When CsAuHgTe2 (Cmme) is calculated with hybrid DFT (HSE06), the theoretical smallest direct gap is 1.799 eV. When Ba2IrScO6 (Fm-3m) is calculated with DFT-PBEsol, the density of states within about 0.2 eV of the Fermi level is 0.475 states/eV per atom, the spin polarisation near the Fermi level is -19.27 %, the shear modulus (Hill average) is 92.78 GPa, the Young's modulus (Hill average) is 233.8 GPa, the elastic constant C11 is 299.9 GPa and the elastic constant C12 is 93.77 GPa. When RbAgSiH6 (P312) is calculated with hybrid DFT (HSE06), the volume is 14.2 Å³ per atom. When Ti7In4 (R-3m) (+1% uniaxial strain along [0001]) is calculated with DFT (LDA), the theoretical band gap is 0.00 eV. We ran DFT (LDA) on HfNi4S4 (I-42m) (remark: doubtful: it includes the strain energy of another functional's geometry) and found that its energy of formation is -0.63 eV per atom. We ran MACE-MPA-0 (machine-learned potential) on CoNi2Se4 (C2/m) (biaxial ε∥ = +0.5%, (010) plane) and found that its energy relative to the unstrained cell is 0.328 meV/atom and its mean in-plane stress, positive in tension is 0.627 GPa. When unstrained SnS (alpha-SnS, orthorhombic Pnma) is measured, the smallest direct gap is 1.3 eV (single crystal, 300 K, spectroscopic ellipsometry). When SnS (P2_1/m) (+3% biaxial strain parallel to (010), zero out-of-plane strain) is calculated with hybrid DFT (HSE06), the theoretical smallest direct gap is 1.572 eV, the energy relative to the unstrained cell is 5.365 meV/atom and the mean in-plane stress, positive in tension is 1.022 GPa. When CsSnBiBr6 (P312) is calculated with TM, the theoretical smallest direct gap is 2.692 eV.